Simulation summary

In3P2As (I-4m2, #119); MACE-MPA-0+D3(BJ) (machine-learned potential); formation energy: -0.2 eV atom⁻¹
Hf2NbN3 (Immm); vdW-DF-cx; near-Fermi-level density of states (DOS, window half-width ≈ 0.2 eV): 0.308 states/eV per atom
nickel aluminum selenide (Ni2AlSe2) (I4/mmm, #139); SevenNet-l3i5 (machine-learned potential); C11: 37.85 GPa; C12: 47.27 GPa; C13: 47.23 GPa; C33: 90.72 GPa; C44: -33.29 GPa
Ti-Ni-Cu compound TiNiCu (I4mm, #107), -1% [110] uniaxial strain; PET-OMat-S (machine-learned potential); E_strain: 1.071 meV atom⁻¹; uniaxial stress (tension positive): -2.607 GPa
vanadium aluminum oxide (V2AlO4) (I4_1/amd, #141), -1.5% (001) biaxial strain; PBE; cell volume per atom: 10 A^3/atom [observed: unstrained V2AlO4 (Fd-3m): volume 9.82 Å³/atom (diffraction)]
potassium ruthenium hafnium oxide (KRuHf2O6) (C2/m, #12); PBE; cell volume per atom: 15 A^3/atom
tantalum molybdenum rhenium sulfide (Ta2MoReS8) (Cm, #8), biaxially strained by +2.4% in the (100) plane, cell otherwise fixed; PBE+D3(BJ) (remark: doubtful); near-Fermi-level density of states (DOS, window half-width ≈ 0.4 eV): 0.239 states/eV per atom
NiAs2 (nickel diarsenide) (C2/c, #15); SCAN (remark: doubtful: the k-points may have missed a band edge, or a crossing of bands); calculated lowest direct bandgap: 0.625 eV [observed: NiAs2 (β, rammelsbergite, marcasite type, Pnnm): band gap 0.05 eV (ceramic, approximate thermal gap from 400-500 K data, sintered sample, resistivity versus temperature)]
AlNbO4 (aluminum niobate) (P-4m2, #115), using the ScNbO4 cell parameters; PBEsol; average distance from each atom to its closest neighbor: 1.935 Å; average of the 4 shortest interatomic distances from the Al site: 1.942 Å
Nb2AsP (Imm2, #44); PBE; cell volume per atom: 17 A^3/atom
aluminum gallium arsenide (AlGaAs2) (Pmn2_1, #31); RPBE+D3 (remark: doubtful: it includes the strain energy of another functional's geometry); relative energy vs. Cm ordering: -0.286 meV atom⁻¹
SrNi2As2 (I4/mmm), +1% biaxial strain in the (001) plane; PBE; cell volume per atom: 18 A^3/atom
SiO2 (silica) (Pna2_1, #33), -3% [001] uniaxial strain; PBE; E_strain: 3.385 meV atom⁻¹; uniaxial stress (tension positive): -1.983 GPa
Li3Ag (Fm-3m), +2.4% biaxial strain in the (001) plane, other dimensions held; PBE+D3(BJ); near-Fermi-level density of states (DOS, window half-width ≈ 0.2 eV): 0.370 states/eV per atom; mean Fermi speed: 7.553 10⁵ m/s; E_strain: 3.319 meV atom⁻¹; average in-plane normal stress (+ tensile, − compressive): 1.404 GPa
zirconium vanadium nitride (ZrVN2) (P4/mmm, #123); MACE-MPA-0 (machine-learned potential) (remark: without LO-TO splitting); highest-frequency Γ mode without LO–TO splitting: 480 1/cm
LiInH2F2 (R3m, #160), at a pressure of 6 GPa; PBEsol; volume change: -9.397 %
lead hafnium ruthenium oxide (Pb2HfRuO6) (P4/mmm, #123); SevenNet-0 (machine-learned potential); cell volume per atom: 14 A^3/atom
double perovskite InCuCs2Br6; HSE06; calculated bandgap: 0.4 eV
CaNi2O4 (I41/a), +3.6% biaxial strain in the (001) plane; SCAN; net magnetic moment μ: 0.3 μB per atom
lithium gold oxide (LiAuO2) (C2/c, #15); HSE06@PBE; calculated bandgap: 2.8 eV
gallium aluminum arsenide (GaAl4As5) (Cm, #8); r²SCAN; harmonic mean of the directional hole effective masses: 0.240 m_0
ZrO2 (P42/nmc), +1% uniaxial strain along [110]; PBEsol; calculated lowest direct bandgap: 4.015 eV [observed: ZrO2 (tetragonal, P42/nmc): smallest direct gap 5.87 eV (film, nanostructure, 5 nm layers in Al2O3 nanolaminate, Al2O3 absorption subtracted, optical transmission and reflection)]
MoWS2Se2 (P3m1, #156), +4.5% (0001) biaxial strain; PBE+D3(BJ) (remark: without LO-TO splitting); highest-frequency Γ mode without LO–TO splitting: 417 1/cm
yttrium gallium aluminum nitride (YGa2AlN4) (Pm, #6); rVV10; harmonic mean of the directional hole effective masses: 1.813 m_0